Compound; Space group; Method; Remark; Result; experimental value
Y2Pd2Cu; C2/m, No. 12; r2SCAN; -; "colour CIELAB (L*) 76; colour CIELAB (a*) 1; colour CIELAB (b*) 5; colour CIELAB (C*) 5"; -
LaIrGa5; P4/mmm, No. 123; r2SCAN; -; "permittivity at 633 nm (ε1) -3.7; permittivity at 633 nm (ε2) 19"; -
Sr2SnVO6; P21/c, No. 14; r2SCAN+U; -; "sizes of spin moments (with spin-orbit coupling, V) 0.80 μB; net spin moment (with spin-orbit coupling) 1.00 μB per formula unit"; -
TiRuRhZn; F-43m, No. 216; r2SCAN; -; "mean Bader charge (Ti) 1.50 e; mean Bader charge (Ru) -0.82 e; mean Bader charge (Rh) -0.95 e; mean Bader charge (Zn) 0.26 e"; -
Bi2Cu2ZrO4S2; I4/mmm; r2SCAN shifted to the HSE06 gap; -; "refractive index at long wavelengths 2.95; electronic permittivity 8.70; refractive index at 589 nm 3.34; birefringence at long wavelengths 0.025; birefringence at 589 nm 0.017; onset of direct absorption at 1 per μm 1.69 eV"; -
SrNiSi2; Cmcm; r2SCAN; -; "elastic constant (C44) 76.9 GPa; elastic constant (C55) 47.7 GPa; elastic constant (C66) 66.6 GPa"; -
K3Pu3SbSe8; R-3m, No. 166; r2SCAN+rVV10; -; states at Fermi level with spin-orbit coupling 0.73 per eV per atom; -
Li2SrIrF8; P-1, No. 2; r2SCAN; -; volume 14 Å³ per atom; -
Hf5CN4; R-3m, No. 166; r2SCAN; metallic, and in good metals electrons carry most of the heat; "bulk over shear modulus 1.57; longitudinal sound speed 6.11 km/s; transverse sound speed 3.59 km/s; mean sound speed 3.98 km/s; Debye temperature 521 K; minimum lattice thermal conductivity 1.4 W/(m K)"; -
TiWZn; P4/nmm, No. 129; r2SCAN; -; "absorption of a small sphere in water (400 to 700 nm) 9.5 μm²/μm³; absorption of a small sphere in water (700 to 1350 nm) 2.9 μm²/μm³"; -
Ba5InBr5; C2/m, No. 12; r2SCAN+rVV10; -; "nearest neighbours (Ba–In) 3.32 Å; nearest neighbours (Ba–Br) 3.33 Å"; -
CsK2ScI6; R3, No. 146; r2SCAN+rVV10; -; "quadrupole coupling size (Sc) 1.00 MHz; highest NQR line (Sc) 0.215 MHz"; -
Co2Pd3; R-3m, No. 166; r2SCAN; -; formation energy 0.1 eV per atom; -
beta-diantimony tetroxide; -; r2SCAN; -; "shear modulus 74.7 GPa; Young's modulus 181 GPa; Poisson ratio 0.21; density 6.61 g/cm³; hydrostatic bulk modulus 95.2 GPa; universal anisotropy index 1.1"; "bulk modulus = 105 GPa (powder, 296 K, synchrotron XRD in a diamond anvil cell); SbO2 (orthorhombic, Pna21): density = 6.64 g/cm³ (298 K)"
Y2Au6In; P-3m1, No. 164; r2SCAN; -; "mean Bader basin volume (Y) 15.7 Å³; mean Bader basin volume (Au) 23.7 Å³; mean Bader basin volume (In) 17.0 Å³"; -
Li3Cr2TiO6; P-1; r2SCAN+U; -; distance to the next valence band of its spin 1.71 eV; -